Computed values

| Formula | Symmetry | System | Functional | Remark | Result | expt. |
|---|---|---|---|---|---|---|
| Ti2AgAl3 | Cmmm | - | EAM (force field) | doubtful: it relaxed to a cell whose proportions differ from the given one's by over 8% | compression modulus 68 GPa | - |
| alpha-HgS | - | biaxial ε∥ = -4.5%, (10-10) plane | MACE-MPA-0+D3(BJ) (machine-learned potential) | - | mean atomic volume 22.7 Å^3/atom | unstrained HgS (P3221): volume 23.55 Å³/atom (diffraction) |
| tetragonal Ga6ZrMg | P4/mmm | - | DFT (r2SCAN) | - | formation energy per atom -0.25 eV/atom | - |
| tetragonal Ga2CS | I-42d | - | DFT (LDA) | - | calculated direct band gap 1.605 eV | - |
| monoclinic Ti4Sc2O11 | C2/m | - | MACE-MPA-0 (machine-learned potential) | - | lowest q = 0 optical phonon frequency ν_opt (minus sign if imaginary) 106.6 cm^-1 | - |
| trigonal GaHgRbF6 | P312 | - | DFT (PBEsol) | without LO-TO splitting | top zone-centre optical mode 492 cm^-1 | - |
| hexagonal-diamond Ge | P63/mmc | +1.5% shear strain between [0001] and [11-20] | DFT (LDA) | without LO-TO splitting | top zone-centre optical mode 291 cm^-1 | unstrained Ge (4-layer polytype, P63/mmc): highest zone-centre phonon 299 cm⁻¹ (powder, Raman) |
| MgAuZn2Se4 | I-42m | - | DFT (r2SCAN) | - | electronic density of states near the Fermi level (within about 0.2 eV) 0.600 states/eV per atom | - |
| cubic Pb6SiO8 | F-43m | - | hybrid DFT (HSE06) | - | calculated direct band gap 3.425 eV | - |
| monoclinic GeTe2 | P2_1/c | - | DFT (LDA) | - | electronic density of states near the Fermi level (within about 0.4 eV) 0.289 states/eV per atom | - |
| α-V2O5 | - | - | DFT (LDA) | - | calculated VBM–CBM gap 1.78 eV | band gap 2.2 eV (indirect) |
| orthorhombic Ni2LaPC | Cmcm | - | MACE-MPA-0 (machine-learned potential) | without LO-TO splitting | top zone-centre optical mode 627 cm^-1 | - |